Calculated properties

At the r2SCAN meta-GGA level, Ti2AlN (space group R3m) (remark: metallic, and in good metals electrons carry most of the heat) shows a κ_el at room temperature from the Wiedemann–Franz relation of 40 W/mK, a B/G of 1.29, a longitudinal sound velocity of 8.82 km s⁻¹, a sound velocity v_T (shear mode) of 5.44 km s⁻¹, a Debye velocity of 6.00 km s⁻¹, a Debye temperature θ_D of 758 K and a minimum phonon thermal conductivity of 2.0 W/mK. When Ti2AlN (211 MAX phase, P63/mmc) is measured, the longitudinal speed of sound is 8553 m/s and the Debye temperature is 692 K (calorimetric). When Ti2AlN (P63/mmc) is measured, the transverse speed of sound is 5.1 km/s (polycrystal, ultrasonic pulse echo).
According to r2SCAN meta-GGA, La2Pt5Zn3 (space group Ibam) has a volume of 19 A^3/atom.
At the r2SCAN meta-GGA level, Hf2ZrSb (space group Cmcm) shows an average Hf Bader charge of 0.32 e, an average Zr Bader charge of 1.22 e and an average Sb Bader charge of -1.86 e.
According to r2SCAN meta-GGA, LiSr3As2H (space group Pnma) has an elastic constant C11 of 92.5 GPa, an elastic constant C12 of 21.9 GPa, an elastic constant C13 of 20.2 GPa, an elastic constant C22 of 91.6 GPa, an elastic constant C23 of 22.4 GPa and an elastic constant C33 of 66.8 GPa.